DFT results

Ca2ZnNi2 in Immm, on the lattice of Ca2MgNi2; r²SCAN; average nearest-neighbor distance: 2.669 Å; mean distance d_avg of the 4 nearest atoms from the Zn site: 2.434 Å
KHO in Cmc21; r²SCAN (remark: without LO-TO splitting); highest optical phonon frequency at Γ: 3579 cm⁻¹
GaPOS3 in P1, uniaxial strain ∥ [001]: +2.4%, transverse dimensions constant; G0W0+BSE; binding energy of the lowest Q = 0 exciton: 0.633 eV; lowest optically allowed excitonic transition energy: 4.781 eV; refractive index n at 589 nm with electron-hole interaction: 2.200
SrNiRuGe2 in I-4m2, +3% biaxial (001) strain at constant perpendicular cell length; HSE (remark: without LO-TO splitting); highest optical phonon frequency at Γ: 257 cm⁻¹
Na3H2At in I4/mmm; HISS; theoretical E_gap: 4.58 eV
Sr2PtH4 in I4/mmm, +2% (001) biaxial strain; LDA+SOC; softest optical mode frequency at q = 0 (negative if unstable): 85.33 cm⁻¹
chalcopyrite BeGeN2, +2.4% (001) biaxial strain; LDA; volume: 9.3 Å^3/atom
InGa5ScSb7 in R3m, on the lattice of InGa5AlSb7; rev-vdW-DF2 (remark: doubtful: the gap is so narrow that the bands may be crossed or inverted); theoretical minimum direct energy gap: 0.033 eV
aluminium tetraoxycarbide (Al4CO4) in Cmc21, +0.5% (001) biaxial strain; r2SCAN+D3(BJ)-ATM; E(ε) − E(0): 0.495 meV per atom; avg. in-plane stress (+ = tension): 1.286 GPa
La4SnSe3 in I4/mmm; PET-OMat-S (machine-learned potential); formation enthalpy: -1.70 eV per atom
Mg2YSi2 in P4/mmm, +0.8% (001) biaxial strain; HSEsol; theoretical E_gap: 0.00 eV
Ba2AuP in Fm-3m; LC-ωPBE; theoretical E_gap: 4.84 eV
Sc4In2GaN7 in R3m; PET-MAD-S 1.6+D3(BJ) (machine-learned potential); volume: 11.2 Å^3/atom
Na8SF6 in R-3; r2SCAN+D4 (remark: doubtful); directionally averaged hole effective mass (harmonic mean): 8.829 m0
SC16 gallium(III) arsenide in Pa-3, uniaxial strain ∥ [001]: +3%, transverse dimensions constant; SevenNet-l3i5 (machine-learned potential); softest optical mode frequency at q = 0 (negative if unstable): 57.63 cm⁻¹
Cu2TiF6 in P-31m; r²SCAN; mass per unit volume: 4.542 g/cc; average nearest-neighbor distance: 1.963 Å; unit cell dimension a: 5.081 Å; lattice parameter c: 4.725 Å; mean distance d_avg of the 6 nearest atoms from the Cu site: 2.170 Å
MgMoN2 in P63/mmc, +1% biaxial strain in the (0001) plane; LDA; theoretical E_gap: 0.56 eV
Ti2Ru3Bi2 in R3m; GGA-PBEsol; softest optical mode frequency at q = 0 (negative if unstable): 86.67 cm⁻¹
Ge5Si in P21; GGA-PBEsol; conduction-band effective mass: 0.11 m0
In2Al4P5As in P3m1; GFN1-xTB (tight binding); C44: 22.78 GPa; ν (Hill average): 0.320; empirically predicted hardness H_V: 4.186 GPa; speed of sound (longitudinal, polycrystalline): 5.551 km s⁻¹; polycrystalline transverse sound velocity: 2.854 km s⁻¹; θ_D from elastic constants: 334.3 K
Mn2Al3 in I4/mmm; GGA-PBEsol; density of electronic states g(E) within roughly 0.4 eV on either side of the Fermi level: 0.776 states/eV per atom; spin polarisation in the vicinity of the Fermi level: -68.65 %; highest zone-center phonon frequency of the computed cell: 392.0 cm⁻¹; largest atomic spin magnetic moment: 1.408 Bohr magnetons
Ca2CdO3 in Immm; SevenNet-l3i5 (machine-learned potential) (remark: without LO-TO splitting); highest optical phonon frequency at Γ: 667 cm⁻¹
MgCd2Se2Te in Imm2; GGA-PBEsol (remark: without LO-TO splitting); highest optical phonon frequency at Γ: 276 cm⁻¹
Cd3ZnSe4 in R3m; BLYP (remark: doubtful: it includes the strain energy of another functional's geometry); formation enthalpy: -0.66 eV per atom
CuAgHgGeS4 in I-4; HSE; volume: 21.7 Å^3/atom
CsCl-type CoSi in Pm-3m, +6.75% shear strain between [001] and [110]; HSE (remark: without LO-TO splitting); highest optical phonon frequency at Γ: 355 cm⁻¹; vs experiment: unstrained CoSi (P213): highest zone-centre phonon = 420 cm⁻¹ (single crystal, infrared reflectivity)
W3In in Pm-3n; HSE; softest optical mode frequency at q = 0 (negative if unstable): 78.91 cm⁻¹
NaY2AgSe4 in P2/m, at a pressure of 2 GPa; DD-r2SCANH; theoretical E_gap: 2.76 eV
ZrVAl2 in P4/mmm; MACE-MPA-0 (machine-learned potential); softest optical mode frequency at q = 0 (negative if unstable): 136.6 cm⁻¹
Cs2AgAlCl6 in Fm-3m, in the unit cell of Cs2KAlCl6; GGA-PBEsol (remark: without LO-TO splitting); highest optical phonon frequency at Γ: 271 cm⁻¹
SrNiCuSi in P63mc; GGA-PBEsol (remark: without LO-TO splitting); highest optical phonon frequency at Γ: 357 cm⁻¹
CaSc2Ir3 in P4/mmm; SOGGA; formation enthalpy: -0.63 eV per atom